Ti-Mn-Be compound Ti2MnBe in Fm-3m | LDA | density of states within about 0.4 eV of the Fermi energy 0.664 states/eV per atom
CoRuAl2 in Fm-3m, neutral Ru vacancy, 32-atom cell | PBEsol (remark: doubtful) | density of states within about 0.4 eV of the Fermi energy 0.533 states/eV per atom
RbLuSe2 in R-3m, neutral Se vacancy, 28-atom cell, from the pure elements | PBE+D3(BJ) (remark: doubtful: it includes the strain energy of another functional's geometry) | energy of formation 4.8 eV
La2NiSnO6 in P21/c, (010) surface, 8.7 Å film | PBE | maximum site-projected spin moment 1.530 μB
S1 Se1 Si1 in P3m1, 2D form, 3 monolayers | r²SCAN+D3(BJ) | mean distance to the closest neighbouring atom 2.368 Å | separation of the outermost nuclei along the surface normal 14.76 Å | mean interlayer spacing ⟨d⟩ 6.013 Å
tantalum niobium tungsten carbide TaNbWC3 in I4mm, neutral W on the Ta site (W_{Ta}), 30-atom cell, chemical potentials of the pure elements | LDA | energy of formation 1.6 eV
Al6 N8 Si1 Zn1 in Pm, neutral vacancy on the N sublattice (V_{N}) (site 5 of 6), 32 atoms per supercell | PBE | mean outward NN displacement Δr around the defect -0.002 Å | largest atomic shift in the host crystal 0.105 Å
spinel cadmium gallate | HSE06 | computed largest energy gap near the Fermi level 3.167 eV | computed energy separation between the highest filled and lowest empty states 3.167 eV [experiment: band gap = 3.5 eV (powder, diffuse reflectance)]
In6 S2 Se1 Te3, 2D form | r2SCAN | mean distance to the closest neighbouring atom 2.658 Å | separation of the outermost nuclei along the surface normal 5.792 Å | cell parameter a 4.143 Å | cell length b 21.37 Å | mean interatomic distance between selenium and its 3 nearest neighbouring atoms 2.671 Å | mean interatomic distance between sulfur and its 3 nearest neighbouring atoms 2.559 Å
niobium tungsten molybdenum silicide NbW2MoSi8 in Cmmm, (010) surface plane, 7.9 Å slab | r2SCAN (remark: doubtful: it includes the strain energy of another functional's geometry) | E_surf 2.4 J/m²
Al2 As4 Ga3 Sb1 in R3m, (11-20) surface plane, 6.1 Å slab | PBEsol | electron affinity χ 4.9 eV
Na2Ga3 in I4/mmm | PET-MAD-S 1.6 (machine-learned potential) | second-order elastic constant C44 8.16 GPa | highest Γ-point phonon frequency of the simulation cell 310.6 cm-1 | polycrystalline Poisson's ratio ν (Hill average) 0.336 | speed of sound (longitudinal, polycrystalline) 3.627 km/s | polycrystalline transverse sound velocity 1.803 km/s | ΘD (elastic) 211.7 K